Simulation summary

Crystal & Space group & Case & Functional & Remark & Result & observed \\
\hline
SrCo2(PO4)2 & P-1 & (001) face, top layer Sr, then O & r²SCAN+U & - & local moment on the cobalt atoms nearest the surface 2.56 Bohr magnetons & - \\
A-La2O3 & - & pair made of N on the O site and Al on the La site (NO–AlLa) & PBE0 & Al_La–N_O(+5) may not be converged; the host may rearrange around N_O(+5); N_O(+5) may not be converged & pair binding energy (isolated defects minus complex) for Al_{La}^{0} + N_{O}^{5+} ⇌ (Al_{La}–N_{O})^{5+} 1.80 eV & - \\
wurtsalt ZnZrN2 & P3m1 & Zn-on-Zr antisite (ZnZr), in equilibrium with the phases into which the crystal would decompose & r²SCAN with HSE06 band edges & further charges may be stable & defect formation energy of the -2 charge state for EF at the valence band edge 4.57 eV & - \\
Si-I & - & pair made of the O interstitial and substitutional Al (O_{i}–Al_{Si}) & hybrid DFT (HSE06) & shallow levels aren't counted & highest thermodynamically stable charge state 1 e; lowest stable charge state -1 e & - \\
Pb0.733Hg0.267Te & Fm-3m & random alloy & r²SCAN+rVV10 & - & E_form -0.4 eV atom⁻¹ & - \\
MnTi2O4 & I4_1/a & (001) face, top layer 2 O, then 2 Ti, from the bulk band edges & r²SCAN+U & - & ionization potential (IP) 3.8 eV & - \\
alpha-Pt2Si & - & isolated S solute atom & DFT (r2SCAN) & it replaces Si; with a chemical potential of -1.88 eV for the replaced atom & heat of solution ΔH_sol from the pure element 1.67 eV & - \\
AgCuAl2Se4 & I-42m & (103) face, top layer a half-occupied layer of Ag, then Se, from the bulk band edges & hybrid DFT (HSE06) & - & ionization potential (IP) 5.7 eV & - \\
zinc-blende GaP & - & pair made of the H interstitial and Zn on the Ga site (H_{i}–Zn_{Ga}) & DFT (r2SCAN) & - & ε(0/2-) − Ev 1.67 eV & - \\
NbRhSb & F-43m & (100) face, top layer Rh, then NbSb & DFT (r2SCAN) & - & electron work function 4.0 eV & - \\
Cu6InO8 & Fm-3m & - & DFT (r2SCAN) & - & shortest Cu–O bond length 1.91 Å; shortest In–O bond length 2.26 Å & - \\
C49 HfGe2 & - & - & DFT (r2SCAN) & - & average volume per atom 18 Å3/atom & volume 18.03 Å³/atom (diffraction) \\
ZnBe2Se3 & Cc & interstitial Se (Se_{i}), in the growth that favours it most & r²SCAN with HSE06 band edges & further charges may be stable & defect formation energy at mid-gap 3.42 eV & - \\
Ti2Bi & I4/mmm & (101) face, top layer Bi, then Ti & DFT (r2SCAN) & - & electron work function 4.2 eV & - \\
CaAl2O4 & P2_1/m & interstitial O (O_{i}), in the growth that favours it most & r²SCAN with HSE06 band edges & further charges may be stable & defect formation energy at mid-gap 2.33 eV & - \\
Ba6NiPd2 & C2/m & - & r²SCAN+rVV10 & - & out-of-plane distance between a layer's outermost nuclei 3.36 Å; bulk interlayer spacing 7.34 Å; shortest interlayer contact 4.71 Å & - \\